Computed values

HfCoPtSi₂ (hafnium cobalt platinum silicide) [I4̄m2] was studied in TPSS (remark: doubtful: it includes the strain energy of another functional's geometry), where its formation energy per atom equals -0.77 eV per atom. Na₃RbF₄ (sodium rubidium fluoride) [Pm3̄m] was studied in DFT (LDA) (remark: doubtful: it includes the strain energy of another functional's geometry), where its energy relative to the Cmmm ordering equals 73.26 meV atom⁻¹. Within DFT (PBEsol), TaWC₂ (tantalum tungsten carbide) [C2/m] is found to have a volume per atom of 10.6 Å^3/atom. ZrTiO4 [Pmn21] was studied in DFT (PBE), where its volume per atom equals 11.9 Å^3/atom. InNbO4 [P2/c] was studied in DFT (PBEsol), where its formation energy per atom equals -2.31 eV per atom. Within SCAN, the Ta-Zr-W-Al compound TaZr₂W₄Al [P4/mmm] (same cell size and shape as TaNb₂W₄Al) is found to have a density of states N(E) averaged over approximately E_F ± 0.2 eV of 0.925 states/eV per atom. rock-salt SnAs [Fm-3m] (+1.2% shear strain between [110] and [001]) was studied in DFT (PBE) (remark: doubtful: the k-mesh, or the interpolation on it, may be too coarse), where its elastic strain energy equals 0.294 meV atom⁻¹ and its shearing stress (τ) equals 0.346 GPa. lead bromide (PbBr₂) [Cmce] (-1% equibiaxial strain in (001)) was studied in rev-vdW-DF2, where its a-axis lattice constant equals 4.415 Å, its unit-cell parameter b equals 7.446 Å, its length of lattice vector c equals 13.07 Å, its mass density equals 5.671 g/cm^3, its mean nearest-neighbour distance equals 3.045 Å and its shortest Br nearest-neighbour distance equals 3.045 Å. In the lab, unstrained PbBr2 (Pnma) shows a density of 6.66 g/cm³ (given as specific gravity). Within WC, tantalum (Ta) [I4/mmm] is found to have a density of states N(E) averaged over approximately E_F ± 0.4 eV of 1.190 states/eV per atom. Mn3Fe3Sn2 [P-6m2] (+1% biaxial strain in the (0001) plane) was studied in SevenNet-l3i5 (machine-learned potential), where its elastic strain energy equals 2.184 meV atom⁻¹ and its mean in-plane stress σ_∥ (positive = tensile) equals 2.458 GPa. high-temperature hexagonal cesium copper trichloride [P6₃/mmc] (P = 1.5 GPa) was studied in DFT (PBE), where its volume per atom equals 26.0 Å^3/atom. In experiments on CsCuCl3 (P6122) at ambient pressure, the volume is 26.94 Å³/atom (diffraction). Within DFT (r2SCAN), NaMgF3 [Pm-3m] is found to have a bulk modulus B of 79 GPa. Measurements on NaMgF3 (Pnma) find a bulk modulus of 75.6 GPa (single crystal, Brillouin scattering). Within DFT (PBEsol), anatase-type tin dioxide [I4₁/amd] ((100) biaxial strain, ε_∥ = -4.5%, ε_⊥ = 0) is found to have an electron band mass of 0.26 m_0. In experiments on unstrained SnO2 (P42/mnm), the electron mass is 0.3 m_e (density-of-states). Within HSE06@PBE, a two-dimensional (2D) nanosheet of arsenic triselenide (As₂Se₃) (biaxial in-plane strain ε = +0.8%) is found to have a calculated bandgap energy of 2.19 eV. Within rev-vdW-DF2, 3R-molybdenum diselenide [R3m] (+1.5% equibiaxial strain in (0001)) is found to have a lowest zone-center optical phonon frequency (negative if imaginary) of 161.0 cm-1. Within DFT (r2SCAN), MgLa₂CrO₆ (magnesium lanthanum chromium oxide) [R3̄] is found to have a density of states N(E) averaged over approximately E_F ± 0.2 eV of 0.519 states/eV per atom, a DOS spin polarization near E_F of 100 % and a highest spin magnetic moment among all atomic sites of 2.053 μB.